| crystal | space group | case | method | remark | result | measured |
|---|---|---|---|---|---|---|
| Co2IrRu | C2/m, No. 12 | - | PBE | - | shortest bond length from Co to its first coordination sphere 2.578 Å; longest Co–neighbour distance in the first coordination sphere 2.674 Å | - |
| Al3P2As | P3m1, No. 156 | +4.5% shear strain between [1-100] and [11-20] | LDA | - | total energy per atom referenced to zero strain 6.504 meV per atom; shear stress 2.229 GPa | - |
| TiSnS4 | - | sheet, +3% biaxial strain in its plane | PBE | - | lowest q = 0 optical phonon frequency ν_opt (minus sign if imaginary) -135.7 cm^-1 | - |
| Y2GeSiO7 | Cm, No. 8 | - | mBJ | - | m_e* 0.67 m_e | - |
| Fe2PCl | - | sheet, -1% uniaxial strain along a shortest lattice vector | PBE | doubtful: the cells may differ in a second way, such as a distortion that only some of them made, so their differences needn't come from the stated change | electron work function 5.49 eV | - |
| Mn4HfCa5O15 | R-3m, No. 166 | - | PBE+U | - | unit-cell edge length a 5.413 Å; c-axis length 33.57 Å | - |
| wurtzite ZnO | P63mc | - | PET-MAD-S 1.6 (machine-learned potential) | - | Voigt–Reuss–Hill shear modulus 41.24 GPa; isotropic Young's modulus in the Voigt–Reuss–Hill (VRH) scheme 113.2 GPa; elastic stiffness constant C11 207.6 GPa; elastic stiffness constant C12 129.9 GPa; elastic stiffness constant C13 110.9 GPa; elastic stiffness constant C33 218.7 GPa | shear modulus = 44.2 GPa, Young's modulus = 123.5 GPa (polycrystal, 298 K), C11 = 209.7 GPa (single crystal, 300 K), C12 = 121.1 GPa (single crystal, 300 K), C13 = 105.1 GPa (zincite, single crystal, 298 K), C33 = 210.9 GPa (zincite, single crystal, 298 K) |
| Pt3NiGe2Si2 | Pm | - | PBEsol | - | atomic volume 14.7 Å^3/atom | - |
| GeSe | - | sheet, +2.25% biaxial strain in its plane | LDA | without LO-TO splitting | highest-frequency Γ mode without LO–TO splitting 242 cm^-1 | - |
| TaScSn2O6 | Fm-3m, No. 225 | - | SevenNet-l3i5 (machine-learned potential) | - | lowest q = 0 optical phonon frequency ν_opt (minus sign if imaginary) -174.6 cm^-1 | - |
| hexagonal close-packed Ni | - | - | PBE | - | electronic DOS in a window of about ±0.2 eV centered on the Fermi energy 2.061 states/eV per atom; spin polarization around the Fermi energy -83.79 %; maximum local spin moment 0.661 μ_B | Ni (fcc, Fm-3m): ordered moment = 0.6 μB (for Ni, 0 K, neutron diffraction) |
| PdCoFe2 | P4mm, No. 99 | - | PBEsol | - | electronic DOS in a window of about ±0.4 eV centered on the Fermi energy 0.846 states/eV per atom; spin polarization around the Fermi energy -54.59 %; maximum local spin moment 2.899 μ_B | - |